Calculated properties

manganese aluminum boride MAB phase (Cmmm) ((100)-plane biaxial strain: +2.4%, cell clamped out of plane) was studied in optB88-vdW, where its computed band gap equals 0.0 eV. As measured, unstrained Mn2AlB2 (Cmmm) has a band gap of 0 eV (metallic, no gap). 75R-silicon carbide was studied in DFT-r2SCAN, where its volume equals 10 Å³/atom. Experimentally, it has a volume of 10.36 Å³/atom (diffraction). Nb4Mo2Co7 (R3m) was studied in MACE-MPA-0 (machine-learned potential), where its formation energy equals -0.1 eV/atom. SrCu (Pm-3m) was studied in DFT-PBEsol, where its formation energy equals 0.1 eV/atom. Within DFT-PBEsol, Fe₅Co₆In (Immm) (under biaxial strain of -1.6% in the (001) plane) is found to have a density of states within about 0.4 eV of the Fermi level of 0.831 states/eV per atom, a spin polarisation near the Fermi level of -58.75 %, a largest spin moment on one atom of 2.775 μB, an energy relative to the unstrained cell of 7.421 meV/atom and a mean in-plane stress, positive in tension of -6.711 GPa. Within rVV10, C₆H₁₀N₂₂O₄ (P1̄) (P = 1.5 GPa) is found to have a volume of 9 Å³/atom. As measured, C6H10N22O4 (P-1) at ambient pressure has a volume of 10.11 Å³/atom (173 K, diffraction). Ag₂CdSnSe₂Te₂ (C2) was studied in PET-OMat-S (machine-learned potential) (remark: without LO-TO splitting), where its highest zone-center phonon frequency equals 200 cm-1. Within PET-MAD-S 1.6 (machine-learned potential), SrNa2SiTe4 (I222) is found to have a volume of 34 Å³/atom. Within SevenNet-l3i5 (machine-learned potential), Ni₃Si₄ (C2/m) (under biaxial strain of -1.2% in the (010) plane) is found to have an energy relative to the unstrained cell of 1.957 meV/atom and a mean in-plane stress, positive in tension of -2.126 GPa. CClN (R3m) was studied in rVV10 (remark: without LO-TO splitting), where its highest zone-center phonon frequency equals 2173 cm-1. In experiments on CClN (Pmmn), the highest zone-centre phonon is 2210 cm⁻¹ (polycrystal, 78 K, Raman). Within rSCAN, IrCoIn₂ (P4/mmm) is found to have a density of states within about 0.2 eV of the Fermi level of 0.346 states/eV per atom, a mean Fermi velocity of 5.423 10⁵ m/s, a spin polarisation near the Fermi level of -15.26 % and a largest spin moment on one atom of 1.162 μB. YCoC (P42/mmc) was studied in DFT-r2SCAN, where its volume equals 15 Å³/atom. C11H20N2O3 (P1) (at 4 GPa) was studied in r2SCAN+D3(BJ) (remark: doubtful), where its hole mass (harmonic mean over directions) equals 3.397 m_e. AlGeTe₃ (P3̄1m) was studied in evGW0@r2SCAN, where its computed band gap equals 1.7 eV. samarium disulfide (SmS₂) (Pbcm) was studied in PET-OMat-S (machine-learned potential) (remark: doubtful: it includes the strain energy of another functional's geometry), where its formation energy equals -1.7 eV/atom. Nb₃Co₈Pt (P3m1) (P = 9 GPa) was studied in DFT-PBEsol, where its net magnetic moment equals 0.1 μB/atom.